In2LiRu in Fm-3m, cubic by GGA-PBEsol → mean atomic volume 16.6 Å3/atom [measured: volume 16.69 Å³/atom (diffraction)]
(211) CaPr2Sn2 surface in P4/mbm, tetragonal by r²SCAN → surface energy σ 0.93 J/m^2
ZnBe2Te3 in Cc by HSE → lattice thermal conductivity (LTC) along the highest-LTC direction, HSE06-BTE, 300 K 18.97 W/(m K)
FeSi-type RuSi in P2_13, cubic by Boltzmann equation in r2SCAN → relative coherence contribution to the lattice thermal conductivity at 300 K (BTE, r2SCAN) 1.05 %, highest-to-lowest directional ratio of lattice thermal conductivity κl at 300 K obtained by solving the BTE with r2SCAN force constants 1.00, smallest eigenvalue of the κL tensor at 300 K (r2SCAN-BTE) 16.02 W/(m K), average frequency-normalised phonon linewidth at 300 K (Boltzmann transport, r2SCAN) 0.65 %, average lattice thermal conductivity at 300 K (r2SCAN) 16.0 W/(m K)
AlB2-type B2Mg in P6/mmm, hexagonal by GGA-PBEsol → magnetization M 0.00 μB per atom
CaBeO2 in P212121 by r²SCAN → formation energy -2.94 eV per atom
Mg3NiO4 in Pm-3m, cubic by r2SCAN+U → magnetization M 0.00 μB per atom
M-DyO4Ta by HSE → lattice thermal conductivity (LTC) along the highest-LTC direction, HSE06-BTE, 300 K 6.77 W/(m K)
NiGe2 in Cmce by r²SCAN → volumetric mass density 7.62 g/cm³, energy relative to competing phases 89 meV atom⁻¹, E_coh per atom 4.22 eV per atom, electronic DOS g(EF) 0.37 per eV per atom
F10HgO2Te2 in C2/c, monoclinic by HSE → calculated energy band gap 4.27 eV
Ba2ZnWO6 in Fm-3m, temperature: 300 by r²SCAN → r2SCAN-BTE phonon thermal conductivity at 300 K, maximised over all directions 4.70 W/(m K), directionally averaged lattice thermal conductivity κl at 300 K for a monoisotopic composition (Peierls–Boltzmann equation, r2SCAN) 4.73 W/(m K), r2SCAN BTE 4ph share of heat-carrying phonon scattering at T = 300 K 11.1 %, mean free path above which phonons carry half of the heat at 300 K (Boltzmann transport, r²SCAN) 11.2 nm, lattice thermal conductivity κa at 300 K from r2SCAN BTE calculations 4.70 W/(m K), κph(300 K) parallel to b from the Peierls–Boltzmann equation at the r²SCAN level 4.70 W/(m K)
wolframite-type NiO4W by r2SCAN+U, with HSE06's ε∞ → highest Γ-point phonon frequency including LO–TO splitting 902 1/cm
As2NdPd4 in P4_2/mnm, tetragonal by r²SCAN → shear modulus G 44 GPa, modulus of elasticity in tension 119 GPa
Ca3YSe4 in Cmmm by r2SCAN+rVV10 → bulk modulus K 61 GPa
F2Ge in P2_12_12_1, orthorhombic by r2SCAN, static, by perturbation theory → maximum co-polarised NLO coefficient d in the static limit 0.28 pm/V, powder average of the second-order non-linear coefficient d at zero frequency 0.2049 pm/V
O3Rb2Te in P-3, trigonal by r²SCAN → calculated energy band gap 3.93 eV